First-principles data

| Formula | Symmetry | System | Theory | Mean atomic volume [Å^3/atom] | expt. |
|---|---|---|---|---|---|
| V6GeSi | Pm-3 | -0.5% uniaxial strain along [001] | GGA-PBE | 13 | - |
| mercury sulfide (HgS) | No. 186 | - | Stillinger-Weber (force field) | 25 | HgS (F-43m): volume = 25.05 Å³/atom (diffraction) |